Calculated properties

## tantalum phosphide [P-6m2, No. 187]
PBEsol results
cell volume per atom: 15.5 Å³/atom

## Tl6SiGeF14 [Cmmm], -1.2% biaxial strain in the (100) plane
r2SCAN results
cell volume per atom: 16.5 Å³/atom

## SnO2 [C2221]
PBE results
cell volume per atom: 23.5 Å³/atom
experimental value: SnO2 (P42/mnm): volume 11.92 Å³/atom (diffraction)

## potassium sodium chloride K2NaCl3 [P-3m1, No. 164], +0.75% equibiaxial strain in (0001)
PBEsol results
cell volume per atom: 27.6 Å³/atom

## chalcopyrite ZnSnAs2 [I-42d]
SevenNet-l3i5 (machine-learned potential) results
cell volume per atom: 26.4 Å³/atom
experimental value: volume 25.04 Å³/atom (diffraction)

## palmierite-type Ba3Nb2O8 [R-3m, No. 166], +4.5% [1-100] uniaxial strain
MACE-MPA-0 (machine-learned potential) results
cell volume per atom: 18.8 Å³/atom
experimental value: unstrained Ba3Nb2O8 (R-3m): volume 17.29 Å³/atom (diffraction)

## LaRh3 [R-3m]
PET-OMat-S (machine-learned potential) results
cell volume per atom: 18.4 Å³/atom
experimental value: volume 18.06 Å³/atom (diffraction)

## tetragonal strontium cobalt tungstate
PET-OMat-S (machine-learned potential) results
cell volume per atom: 12.9 Å³/atom
experimental value: Sr2CoWO6 (P21/c): volume 12.39 Å³/atom (diffraction)

## SrO2 [I4/mmm]
PBEsol results
cell volume per atom: 13.6 Å³/atom
experimental value: volume 13.76 Å³/atom (diffraction)

## copper vanadium antimonide Cu3V2Sb4 [P6_3/mmc, No. 194], -0.75% [1-100] uniaxial strain
SevenNet-0 (machine-learned potential) results
cell volume per atom: 18.8 Å³/atom

## tin(IV) fluoride [I4/mmm, No. 139]
PET-OMAD-S+D3(BJ) (machine-learned potential) results
cell volume per atom: 13.1 Å³/atom
experimental value: volume 13.01 Å³/atom (diffraction)

## α-copper indium diselenide
SevenNet-0 (machine-learned potential) results
cell volume per atom: 25.4 Å³/atom
experimental value: volume 24.24 Å³/atom (diffraction)

## BaSrCa2Ti4O12 [I4/mmm], +1% biaxial strain in the (001) plane
r2SCAN results
cell volume per atom: 12.1 Å³/atom

## lithium digermanate [Ccc2, No. 37]
rigid-ion Morse (force field) results
cell volume per atom: 13.2 Å³/atom

## La-Rh-Pb compound LaRhPb3 [I4mm, No. 107]
PBE results
cell volume per atom: 28.6 Å³/atom

## cesium lithium bismuth bromide Cs2LiBiBr6 [Fm-3m, No. 225]
PBE+D3 results
cell volume per atom: 35.5 Å³/atom